DFT results

Within DFT-PBE, Heusler LaAg2In (+1.5% biaxial strain in the (110) plane) is found to have a mean atomic volume of 24.1 Å³/atom. When unstrained LaAg2In (Fm-3m) is measured, the volume is 22.90 Å³/atom (diffraction).

Ga2NAs (R3m) was studied in DFT-PBEsol, where its mean atomic volume equals 16.6 Å³/atom.

Within DFT-PBEsol, TaW2Mo2C5 (P-6m2) (P-6m2 order with 13% unlike pairs) is found to have a mean atomic volume of 10.4 Å³/atom.

W3Ge2Si4 (Fmm2) (+1.6% biaxial strain in the (010) plane) was studied in DFT (r2SCAN), where its mean atomic volume equals 14.3 Å³/atom.

ilmenite-type magnesium metastannate was studied in rigid-ion Morse (force field), where its mean atomic volume equals 11.5 Å³/atom.

Within MACE-MPA-0 (machine-learned potential), In2PN (P-4m2) is found to have a mean atomic volume of 20.5 Å³/atom.

Within PBE+D3(BJ), Sb4SSe2Te3 (Cm) (-2% biaxial strain in the (001) plane) is found to have a mean atomic volume of 27.6 Å³/atom.

Within r2SCAN+rVV10, AlB2N3 (R32) (at 1 GPa) is found to have a mean atomic volume of 9.7 Å³/atom.